Crystal  Symmetry  Case  Functional  Remark  Result  expt.
MnGeP2  I-42d  -  r2SCAN+D4  -  average volume per atom 20.3 Å^3/atom  -
α-beryllium sulfate  -  -  vdW-DF-cx  -  heat of formation -1.89 eV per atom  formation enthalpy -288.05 kcal/mol, or -2.0818 eV/atom (α, 298 K)
osmium dioxide  P4₂/mnm, tetragonal  -  AM05  -  average volume per atom 10.5 Å^3/atom  volume 10.75 Å³/atom (diffraction)
ZnAl2O4 spinel  Fd-3m  -  r2SCANh  the highest polar mode's  TO phonon frequency at Γ 666 cm-1  -
beta-potassium sulfate  -  -  PBEsol  the highest polar mode's  TO phonon frequency at Γ 1135 cm-1  -
hexagonal tantalum disilicide  -  -  PBEsol  -  heat of formation -0.58 eV per atom  formation enthalpy -116.8 kJ/mol
2MC-IO₇Sb₅  -  after r2SCAN+rVV10 structural relaxation  HSE06 with spin-orbit coupling  -  theoretical minimum direct band gap 3.36 eV  optical gap 3.3 eV (2MC, single crystal, 298 K, optical absorption edge)
chromium(II) chloride  Pnnm, orthorhombic  -  PBEsol  -  local spin moment on Cr 3.23 Bohr magnetons  ordered moment 3.86 μB (distorted rutile, for Cr)
A15 vanadium-gallium  Pm3̄n, cubic  -  LAK  in its own antiferromagnetic order  total magnetic moment per atom 0.00 μ_B/atom  -
RuIn3  P42/mnm  on the r2SCAN structure  DD-RSH-CAM with spin-orbit coupling  -  theoretical minimum direct band gap 0.91 eV  -
PdTe2  P-3m1  -  revTPSS  -  lattice parameter a 4.048 Å; c 5.134 Å  a = 4.037, c = 5.132 Å (merenskyite)
erbium aluminum garnet  Ia3̄d, cubic  -  rVV10  -  lattice parameter a 12.084 Å  a = 11.983 Å (295 K, diffraction)
Pb2Nb2O3(SeO3)4  C2/c  -  PBEsol  -  lattice parameter a 26.669 Å; b 7.023 Å; c 7.656 Å; interaxial angle β 94.04 °  -
magnesium tetraboride  Pnma, orthorhombic  -  LDA  -  average volume per atom 8.6 Å^3/atom  volume 9.04 Å³/atom (diffraction)
Na₂OSb₂Ti₂  I4/mmm, tetragonal  -  PBEsol  -  average volume per atom 19.9 Å^3/atom  volume 20.40 Å³/atom (diffraction)
Al₂Mn₃O₁₂Si₃ garnet  -  -  PBE+U  in its own antiferromagnetic order  total magnetic moment per atom 0.00 μ_B/atom  -
Tl2S  R3  -  r2SCAN0  -  heat of formation -0.46 eV per atom  Tl2S (R-3): formation enthalpy -97.1 kJ/mol (298 K)
iron phosphorus trisulfide  C2/m, monoclinic  -  rVV10  without LO-TO splitting  ω_max(Γ) 533 cm-1  highest zone-centre phonon 580 cm⁻¹ (at room temperature, by Raman scattering, on a single crystal)
BaV2O5(SeO3)  Pnma  -  SCAN  -  lattice parameter a 14.010 Å; b 5.357 Å; c 8.979 Å  a = 13.929, b = 5.379, c = 8.985 Å (296 K, diffraction, on the paper's own axes)
delafossite copper indium oxide  R3̄m, rhombohedral  -  LDA  without LO-TO splitting  ω_max(Γ) 682 cm-1  highest zone-centre phonon 678 cm⁻¹ (3-layer polytype, powder, Raman)
CaWO4  I41/a  -  HSEsol  the highest of several in any direction  LO phonon frequency at Γ 931 cm-1  -
CrO₆Sc₃  R3̄, rhombohedral  -  vdW-DF-cx  -  total magnetic moment per atom 0.30 μ_B/atom  -
samarium aluminate  Pnma, orthorhombic  -  vdW-DF-cx  -  elastic tensor component C33 386 GPa; elastic tensor component C44 142 GPa; elastic tensor component C66 143 GPa  -
zinc-blende aluminum phosphide  F4̄3m, cubic  -  PBE+D3  -  low-frequency dielectric constant 10.2  static permittivity 9.8 (compilation)